We ran PET-OMat-S (machine-learned potential) on the Re-Rh compound ReRh$_2$ (Immm, #71) and found that its lowest zone-center optical phonon frequency (negative if imaginary) is 120.3 cm-1.

In experiments on unstrained Ge3N4 (Fd-3m), the refractive index is 2.4 (Brillouin scattering combined with laser ultrasonics). When phenacite-type germanium nitride (biaxial ε$_∥$ = -3%, (10-10) plane) is calculated with PBEsol, the lowest zone-center optical phonon frequency (negative if imaginary) is 104.0 cm-1, the average ε$_∞$ is 5.075 and the mean long-wavelength refractive index is 2.253.

We ran PBEsol on In$_2$Al$_4$N$_3$Sb$_3$ (P3m1, #156) and found that its lowest zone-center optical phonon frequency (negative if imaginary) is 22.47 cm-1.

We ran HSE06 on TlLiCu2Br4 (I222) and found that its lowest zone-center optical phonon frequency (negative if imaginary) is 25.60 cm-1.

We ran PET-OMat-S (machine-learned potential) on KBC (P-6m2, #187) and found that its lowest zone-center optical phonon frequency (negative if imaginary) is 147.0 cm-1.

We ran PET-MAD-S 1.6+D3(BJ) (machine-learned potential) on Rb$_4$ClBr$_3$ (Pm-3m, #221) (-1.2% axial strain in the [110] direction) and found that its lowest zone-center optical phonon frequency (negative if imaginary) is 32.28 cm-1.

We ran PET-MAD-S 1.6 (machine-learned potential) on Ti3Ru4Ir (R-3m) and found that its lowest zone-center optical phonon frequency (negative if imaginary) is 102.2 cm-1.

When the magnesium gallium silicide Mg$_2$GaSi (Amm2, #38) (-0.75% axial strain in the [100] direction) is calculated with HSE06, the lowest zone-center optical phonon frequency (negative if imaginary) is 129.5 cm-1.

We ran r2SCAN on Sn$_2$Si$_7$C (R3m, #160) ((0001) in-plane biaxial strain of +1.5%, no out-of-plane cell relaxation) and found that its lowest zone-center optical phonon frequency (negative if imaginary) is 54.09 cm-1.

When Cd4HgS4Te (Imm2) (+2% biaxial strain in the (001) plane, other dimensions held) is calculated with PBEsol, the lowest zone-center optical phonon frequency (negative if imaginary) is 29.70 cm-1.

We ran HSE06 on L21 MnCo$_2$Si (biaxial ε$_∥$ = -0.5%, (001) plane) and found that its lowest zone-center optical phonon frequency (negative if imaginary) is 276.2 cm-1.

We ran vdW-DF-cx on the cesium sodium telluride CsNaTe (P-6m2, #187) and found that its lowest zone-center optical phonon frequency (negative if imaginary) is 52.05 cm-1.

When the Ta-Fe-Ir compound TaFeIr$_2$ (I-4m2, #119) (same cell size and shape as CrFeIr$_2$) is calculated with r2SCAN, the lowest zone-center optical phonon frequency (negative if imaginary) is 135.6 cm-1.

When BaCo2Ge2 (I4/mmm) (on the lattice of CaCo2Ge2) is calculated with PBEsol, the lowest zone-center optical phonon frequency (negative if imaginary) is 154.6 cm-1.

When the copper zinc zirconium selenide Cu$_2$ZnZrSe$_4$ (I-42m, #121) (+4.5% shear, axes [001] and [100]) is calculated with r2SCAN, the lowest zone-center optical phonon frequency (negative if imaginary) is 50.84 cm-1.

When Mg2CdSc6In3 (C2/m) (+2.4% biaxial strain in the (100) plane) is calculated with HSE06, the lowest zone-center optical phonon frequency (negative if imaginary) is 55.57 cm-1.

When CdSnPAs (I212121) is calculated with LDA, the lowest zone-center optical phonon frequency (negative if imaginary) is 48.71 cm-1.

We ran HSE06 on BeZn4S3Te2 (R3m) (-2% biaxial strain in the (10-10) plane) and found that its lowest zone-center optical phonon frequency (negative if imaginary) is 33.10 cm-1.

When HgI (I4/mmm) is calculated with optB88-vdW, the lowest zone-center optical phonon frequency (negative if imaginary) is 22.80 cm-1.

We ran r2SCAN on Tl$_3$AsO$_4$ (thallium(I) arsenate) (P6$_3$, #173) and found that its lowest zone-center optical phonon frequency (negative if imaginary) is 31.31 cm-1, its average ε$_∞$ is 4.250, its mean long-wavelength refractive index is 2.062 and its signed birefringence (n$_ε$ − n$_ω$) is 0.047.

We ran SG4 on MgHg$_5$Se$_4$Te$_2$ (P3m1, #156) (biaxial ε$_∥$ = +2%, (0001) plane) and found that its lowest zone-center optical phonon frequency (negative if imaginary) is 14.53 cm-1.

We ran SevenNet-l3i5 (machine-learned potential) on Ba2AgAuO4 (C2/m) and found that its lowest zone-center optical phonon frequency (negative if imaginary) is 35.47 cm-1.

When CuAlTe2 (I-42d) (-1.6% biaxial strain in the (001) plane) is calculated with PBEsol, the lowest zone-center optical phonon frequency (negative if imaginary) is 56.29 cm-1.

When Ga4AsSb3 (Pmm2) is calculated with PBEsol, the lowest zone-center optical phonon frequency (negative if imaginary) is 50.00 cm-1.

When the Ba-La compound Ba$_3$La (P-6m2, #187) is calculated with HISS, the lowest zone-center optical phonon frequency (negative if imaginary) is 20.28 cm-1.

When SnSb2Te4 (R-3m) (-2.4% biaxial strain in the (0001) plane) is calculated with BEEF-vdW, the lowest zone-center optical phonon frequency (negative if imaginary) is 30.41 cm-1.

When Bi$_4$S$_3$OCl$_4$ (P3m1, #156) is calculated with rVV10, the lowest zone-center optical phonon frequency (negative if imaginary) is 40.87 cm-1.

We ran SevenNet-0 (machine-learned potential) on open-framework Si (Si24) (Cmcm) (-1% biaxial strain in the (010) plane) and found that its lowest zone-center optical phonon frequency (negative if imaginary) is 51.73 cm-1.

When the Ru-Pd-Zn compound RuPdZn$_2$ (Fm-3m, #225) is calculated with HSE06, the lowest zone-center optical phonon frequency (negative if imaginary) is 176.7 cm-1.

We ran r2SCAN on Cd6ZnSe3Te4 (R3m) and found that its lowest zone-center optical phonon frequency (negative if imaginary) is 17.13 cm-1.

We ran PET-MAD-S 1.6 (machine-learned potential) on Ag2MgI4 (P-42m) and found that its lowest zone-center optical phonon frequency (negative if imaginary) is 27.00 cm-1.

When the V-Pb compound V$_5$Pb (Cmmm, #65) is calculated with r2SCAN, the lowest zone-center optical phonon frequency (negative if imaginary) is 115.5 cm-1.